Calculated properties

rev-vdW-DF2 gives WNbSe2Te2 (P3m1) (biaxially strained by -1.5% in the (0001) plane) a lattice constant a of 3.431 Å, a c of 13.61 Å, a D_calc of 8.254 g/cc, an avg. NN distance rNN of 2.634 Å, a shortest W nearest-neighbour distance of 2.560 Å and a d_max from W to its first coordination shell of 2.732 Å.
GGA-PBEsol predicts that Hf3NbO8 (Amm2) (-3% uniaxial strain along [010]) has an energy difference ΔE with respect to the unstrained lattice of 7.959 meV atom⁻¹ and a uniaxial stress (tension positive) of -7.818 GPa.
GFN1-xTB (tight binding) gives ordered Sn0.5Ge0.25Si0.25 (Pmm2) (-0.5% [001] uniaxial strain) an atomic volume of 27.6 Å3/atom.
r²SCAN gives CSi5 (P-6m2) an atomic volume of 16.7 Å3/atom.
DFT-LDA gives InB2N3 (P6_3/mcm) (remark: without LO-TO splitting) a highest phonon wavenumber at q = 0 (without LO–TO splitting) of 1193 1/cm.
PET-OMat-S (machine-learned potential) predicts that LiKSe (P4/nmm) (+1.6% [100] uniaxial strain) has an atomic volume of 25.1 Å3/atom. In experiments on unstrained LiKSe (P4/nmm), the volume is 24.62 Å³/atom (diffraction).
RPBE gives V2TaZrSi4 (Pmmm) an average DOS within approximately ±0.2 eV of the Fermi level of 0.602 states/eV per atom.
GGA-PBE predicts that Ge3C (C2/m) (+2% biaxial strain in the (010) plane, other dimensions held) has a theoretical band gap of 0.00 eV.
rVV10 predicts that CoRhRu2 (P2/m) (under +1.12% shear between [100] and [010]) has an average DOS within approximately ±0.2 eV of the Fermi level of 1.314 states/eV per atom, an average electron speed at the Fermi level of 4.085 10⁵ m/s, an energy difference ΔE with respect to the unstrained lattice of 0.918 meV atom⁻¹ and a tangential stress of 1.950 GPa.
PBE+U predicts that CoYTeO6 (P-31c) has an enthalpy of formation of -2.25 eV/atom.
GGA-PBEsol predicts that ZnSiO3 (R32) has a lowest zone-center optical phonon frequency (negative if imaginary) of 87.36 1/cm.
GGA-PBE gives V2MnAuO7 (C2) an average electron effective mass of 1.07 m_0.
PBE+D3(BJ) predicts that Cd5MgSe6 (P3m1) has an atomic volume of 28.1 Å3/atom.
GW (G0W0 from PBE) predicts that SnPbSSe (Pm) (biaxially strained by -3% in the (001) plane) has a theoretical band gap of 0.28 eV.
r²SCAN predicts that PdPtMg2 (Fm-3m) (+1% [111] uniaxial strain) has an atomic volume of 15.6 Å3/atom.
r²SCAN gives Al6CoNi3 (P3m1) an average DOS within approximately ±0.2 eV of the Fermi level of 0.368 states/eV per atom.